{"formula": "PbSb2O6-type SrSb2O6", "sg": "P-31m", "measured": "volume 14.35 Å³/atom (294 K, diffraction)", "xc": "PBE+D3(BJ)", "V/N [Å³/atom]": 15}
{"formula": "Lu2RhCoC2", "sg": "Pmmm", "case": "+1.5% (100) biaxial strain", "xc": "GGA-PBE", "density of states within about 0.2 eV of the Fermi energy [states/eV per atom]": 0.578}
{"formula": "TaZr2C2N", "sg": "P3m1", "xc": "GGA-PBEsol", "ρ × λ parallel to the c axis [10⁻¹⁶ Ω m²]": 13.28}
{"formula": "SrO2", "sg": "I4/mmm", "xc": "r2SCAN+rVV10", "elastic stiffness c33 [GPa]": 152.7, "elastic stiffness c44 [GPa]": 37.67, "Poisson's ratio νH in the Hill approximation": 0.262, "longitudinal wave velocity of the polycrystalline aggregate [km/s]": 5.767, "transverse wave speed cT in a polycrystalline solid [km/s]": 3.274, "Debye temperature from elastic wave velocities [K]": 452.7}
{"formula": "HfWO5", "sg": "Pmc2_1", "case": "using the TiWO5 cell parameters", "xc": "DFT-LDA", "calculated electronic band gap [eV]": 0.8}
{"formula": "B1 NbC", "measured": "formation enthalpy -140.7 kJ/mol (298 K)", "xc": "r2SCAN meta-GGA", "formation enthalpy [eV per atom]": -0.7}
{"formula": "TaNb2VC3", "sg": "R3m", "xc": "MACE-MPA-0 (machine-learned potential)", "formation enthalpy [eV per atom]": -0.5}
{"formula": "BaPbTi2O6", "sg": "Amm2", "xc": "RPBE", "mh* (harmonic average over directions) [m₀]": 1.606}